First-principles data

According to PET-OMat-S (machine-learned potential), Pt2Mo-type VNi2 (Immm) has an enthalpy of formation of -0.23 eV atom⁻¹.

At the GGA-PBEsol level, Al2Ga2As3Sb (Pmm2) shows an electron band mass of 0.13 m_0.

When the (110) surface of GaP (F-43m) is measured, the ionisation energy is 5.95 eV ((110) face). According to PBEsol+D3(BJ), the (110) facet of cubic gallium phosphide (thickness t = 7.8 Å) has an E_vac − E_VBM of 5.38 eV.

According to HSE06@PBE, the (010) facet of tantalum pentoxide (Cmmm) (thickness t = 6.5 Å) has an E_vac − E_VBM of 6.82 eV.